Computed values

WZrC [No. 156] by PET-MAD-S 1.6 (machine-learned potential) -> C44 25.94 GPa, ν (Hill average) 0.373, longitudinal wave speed cL in a polycrystal 5.065 km s⁻¹, polycrystalline shear wave velocity 2.276 km s⁻¹, Debye temperature derived from elastic moduli 315.1 K
ordered Ge0.75Si0.25 [No. 156] by PBE -> ΔEf 0.04 eV/atom
sodium iodide [No. 225], neutral point defect Vac(I), 32-atom supercell, Na-rich conditions by PBEsol -> E_form 0.95 eV
β-disodium disulfide(11-20) surface, 11.1 Å thick by PBEsol -> electron affinity 2.92 eV
Co2Ru [No. 164] by PBE (remark: not the ground state) -> net magnetization 0.91 μ_B/atom
rutile rhodium(IV) oxide, point defect F(O), 1-in-16 replacement by PBE -> substitutional energy -0.64 eV
TiCrBr5Cl, sheet by PBE (remark: doubtful: it includes the strain energy of another functional's geometry) -> ΔEf -1.16 eV/atom
ordered Sn0.25Si0.75O2 [No. 71] by r2SCAN -> ΔEf -2.50 eV/atom
indium(I) tetrafluoroborate [No. 62], neutral point defect Vac(F) (site 1 of 3), supercell size: 24 atoms by revTPSS -> total spin moment per cell 1 μB, largest atomic spin magnetic moment 0.212 μB
HfVTe4 [P2/m], sheet, 2 layers by r2SCAN -> net magnetization 0.26 μ_B/atom
NiRuHf2 [No. 225] by PBE -> lowest optical-branch frequency at the BZ center (negative for an imaginary mode) 122.4 1/cm
GaInAlAs3 [No. 9] by GFN1-xTB (tight binding) -> polycrystalline shear modulus in the Voigt-Reuss-Hill approximation 21.87 GPa, VRH-averaged elastic modulus E 57.77 GPa, highest phonon frequency at q = 0 for the cell used in the calculation 377.8 1/cm
Al3CuNiPt [No. 99] by SevenNet-l3i5 (machine-learned potential) -> ΔEf -0.62 eV/atom
SnZnAsP(0 1 0) surface [No. 9], 4.1 Å thick by HSE06@PBE -> electron affinity 3.99 eV
PdPtTi2Si2(1 0 0) surface [No. 31], 5.7 Å thick by optB86b-vdW (remark: doubtful: it includes the strain energy of another functional's geometry) -> E_surf 2.51 J/m²
half-Heusler zirconium nickel stannide by PET-OMat-S (machine-learned potential) -> atomic volume 19.3 Å³/atom; vs experiment: volume = 18.91 Å³/atom (diffraction)
ordered W0.5Mo0.5N [No. 156] by PBE -> N(E) within ~0.4 eV of EF 0.689 states/eV per atom
Ni2GeSi [Pmc21], (010) surface, 16.9 Å film by PBE (remark: doubtful: it includes the strain energy of another functional's geometry) -> E_surf 2.03 J/m²
w-boron nitride(11-20) surface, 5.1 Å thick by HSE06@PBE -> ionisation energy 7.47 eV
pyrite copper disulphide(0 0 1) surface, 8.6 Å thick by r2SCAN -> average nearest-neighbor distance 2.147 Å, film thickness (nucleus to nucleus) 7.014 Å, shortest interatomic distance d_min 2.023 Å
alpha-quartz-type gallium(III) arsenate by PBEsol (remark: doubtful) -> hole effective mass mh* harmonically averaged over directions 3.501 m0
SnCrO4 [No. 65] by PBEsol -> lowest optical-branch frequency at the BZ center (negative for an imaginary mode) 120.6 1/cm
6H-carborundum [No. 186], neutral point defect C(Si) (site 3 of 3), 48-atom supercell, C-rich conditions by PET-OMat-S+D3(BJ) (machine-learned potential) -> E_form 3.18 eV
WTe2CrO12 [Pmm2] by PET-MAD-S 1.6 (machine-learned potential) -> highest phonon frequency at q = 0 for the cell used in the calculation 1048 1/cm